DFT results

We ran HSE06 hybrid DFT on RhTi4Al5 [P4/mmm] and found that its elastic stiffness c33 is 180.7 GPa, its elastic stiffness c44 is 122.1 GPa, its Poisson's ratio (Hill) is 0.245, its polycrystalline P-wave velocity is 7.228 km/s, its transverse acoustic velocity v_T in polycrystalline form is 4.200 km/s and its Debye characteristic temperature from elastic data is 556.0 K.

We ran DFT (PBEsol) on Ba₂BiCl [R3̄m] and found that its calculated band gap is 0.62 eV.

We ran DFT-LDA on Pd₂Cu₂Ag₃ [Cm] (biaxial ε_∥ = +1%, (010) plane) and found that its calculated band gap is 0.00 eV.

When SrO [P6₃/mmc] is calculated with DFT (PBEsol), the calculated smallest direct gap is 2.565 eV. Experimentally, SrO (phase not stated) has a smallest direct gap of 5.79 eV (2 K, at X).

We ran r2SCAN meta-GGA on CoNi₂CuSn₄ [P3m1] (shear strain of +3.38% between the [0001] and [112̄0] directions) and found that its N(E) within ~0.2 eV of E_F is 0.553 states/eV per atom, its E_strain is 4.500 meV per atom and its shearing stress (τ) is 2.466 GPa.

We ran HISS on Co₂Pt [Cmcm] (parallel magnetic moments) and found that its largest local spin magnetic moment μ_spin is 2.307 μ_B.

When Nd₂CuO₄ [I4/mmm] is calculated with DFT (PBEsol), the N(E) within ~0.2 eV of E_F is 1.686 states/eV per atom, the spin polarisation of the electronic states near the Fermi level is 95.46 % and the largest local spin magnetic moment μ_spin is 2.750 μ_B. Measurements on Nd2CuO4 (I4/mmm) find an ordered moment of 1.3 μB (for Nd, 0.4 K, neutron diffraction).

We ran r2SCAN meta-GGA on LaYO₃ [R3̄] (biaxial ε_∥ = +1.5%, (112̄0) plane) and found that its conduction-band effective mass is 0.61 m_e.

We ran GLLB-SC on BeCN₂ [I4̄2d] (+1.5% (001) biaxial strain, out-of-plane dimension fixed) (remark: doubtful: the differences between the cells may be largely numerical noise or rounding) and found that its conduction-band effective mass is 0.96 m_e.

We ran HSE06 hybrid DFT on LaYMn₂Al₆ [Fm3̄m] (remark: doubtful: it includes the strain energy of another functional's geometry) and found that its formation energy per atom is -0.04 eV/atom.

We ran r2SCAN meta-GGA on Ti₆IrPt [Pm3̄] and found that its ρ is 8.886 g cm⁻³, its average nearest-neighbor distance is 2.577 Å, its a is 5.014 Å and its average Pt-site bond length (12 nearest neighbors) is 2.804 Å.

When In₂GaAlSb₄ [Amm2] (biaxial ε_∥ = +0.5%, (001) plane) is calculated with r2SCAN meta-GGA, the maximum first-shell Sb–neighbour separation r_max is 2.821 Å and the lattice strain perpendicular to the (001) planes is -0.501 %.

When TlInB₂O₆ [R3̄] (biaxial ε_∥ = -2%, (112̄0) plane) is calculated with HSE06@PBE, the calculated band gap is 3.28 eV.

We ran HSE06+D3(BJ) on C2H8N4O3 [P21/c] (at 2 GPa) and found that its calculated smallest direct gap is 6.996 eV.

When Al₂Si₂S₅O [Cm] is calculated with SevenNet-l3i5 (machine-learned potential), the volume is 17.9 Å^3/atom.

When ScHfN [P6̄m2] (at 7.5 GPa) is calculated with r2SCAN meta-GGA, the calculated band gap is 0.00 eV.